Simulation summary

Calculations on orthorhombic VZr2N3 (Immm) with DFT (PBEsol) yield a polycrystalline longitudinal sound velocity of 7.987 km/s, a transverse acoustic velocity v_T in polycrystalline form of 4.542 km/s and a Debye temperature from elastic constants of 678.9 K.
Calculations on monoclinic ordered Cd0.5Zn0.5Se0.25S0.75 (C2) with DFT (PBEsol) yield an average electron effective mass of 0.12 m₀.
With DFT (PBEsol), we obtain for ZrTiV4 (F-43m) a bulk modulus K of 154 GPa.
Calculations on tetragonal GaCo2Y3 (P4/mmm) (-2.25% biaxial strain parallel to (001)) with r²SCAN+SOC yield a net spin moment of 0.21 μB/atom.
Calculations on rhombohedral AuSr2P (R3m) with WC yield an energy difference ΔE with respect to the Fm-3m phase of 138.9 meV atom⁻¹.
Experimentally, Sb2S3 (Pnma) has a volume of 24.25 Å³/atom (173 K, diffraction). Calculations on monoclinic Sb2S3 (P21/m) with HISS yield an average volume per atom of 25.9 A^3/atom.
With hybrid DFT (HSE06), we obtain for monoclinic GaIn2Cd3P3Se3 (Cm) (at 1 GPa) a lowest optical-branch frequency at the BZ center (negative for an imaginary mode) of 46.63 cm⁻¹.
Calculations on trigonal ordered Hf1.5Zr0.5In (P-3m1) with DFT (r2SCAN) yield an average volume per atom of 21.7 A^3/atom.
Calculations on BaSrZnWO6 (F-43m) with SevenNet-0 (machine-learned potential) yield an average volume per atom of 13.6 A^3/atom.
Calculations on trigonal RuZrBr6 (P31m) (lattice parameters set to ZrRuI6 values) with TPSS yield a calculated bandgap of 1.50 eV.
With optB86b-vdW, we obtain for tetragonal PdCoNb4Ti6 (I4/mmm) a calculated bandgap of 0.00 eV.
With r²SCAN+rVV10, we obtain for NbWO4 (P2/m) a density of states N(E) averaged over approximately E_F ± 0.2 eV of 0.426 states/eV per atom.
With r²SCAN+D4+SOC, we obtain for orthorhombic HgP2 (Pna21) (uniaxial strain ∥ [001]: -1.5%) a strain-induced change in total energy of 1.101 meV atom⁻¹ and an axial stress under uniaxial loading (tensile positive) of -1.035 GPa.
With hybrid DFT (HSE06), we obtain for AgHg2BTe4 (I-4) an average volume per atom of 29.5 A^3/atom.
Calculations on tetragonal ordered Mg0.25Cd0.5Hg0.25Te (I-42m) with DFT (PBEsol) yield a reciprocal of the direction-averaged inverse hole effective mass of 0.165 m₀, a shear modulus (VRH average) of 13.34 GPa, an isotropic Young's modulus in the Voigt–Reuss–Hill (VRH) scheme of 36.00 GPa, an elastic stiffness coefficient c11 of 50.37 GPa and an elastic stiffness coefficient c12 of 34.46 GPa.
Calculations on ZrMoS4 (Pmmn) with r²SCAN+rVV10 yield a density of states N(E) averaged over approximately E_F ± 0.4 eV of 0.542 states/eV per atom.
With DFT (PBEsol), we obtain for orthorhombic ZnCuPt2 (Cmmm) an electrical resistivity at 300 K of 4.2 μΩ·cm.
With hybrid DFT (HSE06), we obtain for rhombohedral Pb3Si4 (R-3m) (lattice parameters set to Sn3Si4 values) a calculated bandgap of 0.00 eV.
With DFT (r2SCAN), we obtain for monoclinic AuAgSr2O4 (C2/m) an average volume per atom of 15.6 A^3/atom.
With PBEsol+D3, we obtain for orthorhombic MgO2 (Cmcm) a lowest optical-branch frequency at the BZ center (negative for an imaginary mode) of -138.1 cm⁻¹.
Calculations on pyrite-type MgSe2 with DFT (LDA) yield a shear modulus (VRH average) of 32.22 GPa, an isotropic Young's modulus in the Voigt–Reuss–Hill (VRH) scheme of 81.87 GPa, an elastic stiffness coefficient c11 of 106.5 GPa, an elastic stiffness coefficient c12 of 35.92 GPa and an elastic stiffness coefficient c44 of 30.33 GPa.
With M06-SX, we obtain for MgHg3Se4 (Pm-3m) a calculated bandgap of 0.00 eV.
With DFT (LDA), we obtain for Zr3GaC (Pm-3m) a formation energy per atom of -0.61 eV atom⁻¹.
With PET-OMAD-S (machine-learned potential), we obtain for trigonal Ag3Te2 (P-3m1) an elastic stiffness coefficient c44 of 21.12 GPa, an isotropic Poisson ratio (VRH) of 0.434, a polycrystalline longitudinal sound velocity of 2.997 km/s, a transverse acoustic velocity v_T in polycrystalline form of 1.023 km/s and a Debye temperature from elastic constants of 120.7 K.